Calculated properties

DD-RSH-CAM predicts that Mg4HgO5 (I4/m) has a calculated bandgap energy of 3.06 eV. PBEsol gives Ga2In2PAs3 (No. 156) a lowest ω_opt(Γ) (< 0 if imaginary) of 37.53 cm-1. HSE06 predicts that Ti4GeC2P (P-6m2) (remark: doubtful: it includes the strain energy of another functional's geometry) has an enthalpy of formation of -1.05 eV per atom. r2SCAN+rVV10 gives Zn4SnSe5 (No. 119) a directionally averaged hole effective mass (harmonic mean) of 0.798 m_e. PET-OMAD-S (machine-learned potential) predicts that spinel magnesium orthogermanate (-3% uniaxial strain along [001]) has a volume per atom of 10.0 Å3/atom. In the lab, unstrained Mg2GeO4 (Fd-3m) shows a volume of 10.01 Å³/atom (diffraction). MACE-MPA-0 (machine-learned potential) predicts that Al2CuIr (No. 186) has an elastic stiffness c44 of 36.71 GPa, a Poisson's ratio (Voigt–Reuss–Hill average) of 0.328, a longitudinal sound velocity v_l (polycrystalline) of 5.088 km s⁻¹, a v_t (polycrystal) of 2.575 km s⁻¹ and a Θ_D (elastic) of 350.0 K. r2SCAN+D3(BJ) gives ReWS4 (No. 187) an enthalpy of formation of -0.70 eV per atom. HSE06 gives AlCoIrTi (No. 216) (on the lattice of HfIrCoAl) a lowest ω_opt(Γ) (< 0 if imaginary) of 147.9 cm-1. PBEsol gives Al5PAs4 (I-4) a calculated bandgap energy of 1.35 eV. PBEsol gives loellingite iron diarsenide a volume per atom of 14.7 Å3/atom. Measurements on it find a volume of 15.24 Å³/atom (diffraction). r2SCAN gives Al3Ni2V (No. 123) an electronic density of states near the Fermi level (within about 0.4 eV) of 0.479 states/eV per atom. r2SCAN+SOC gives InAg3Sr2 (No. 8) (at 3 GPa) a volume per atom of 25.0 Å3/atom. PBEsol gives Ag3CuSr2Te4 (No. 21) an electron effective mass of 0.23 m_e. MS0 predicts that Sn2Hg3Se2Te3 (No. 160) has an electronic density of states near the Fermi level (within about 0.2 eV) of 0.328 states/eV per atom. PBEsol predicts that HfZr5Rh4Cu2 (I4mm) (+1.5% biaxial strain in the (110) plane) has a lowest ω_opt(Γ) (< 0 if imaginary) of 35.15 cm-1. SOGGA gives SnInSb (No. 216) a volume per atom of 30.5 Å3/atom.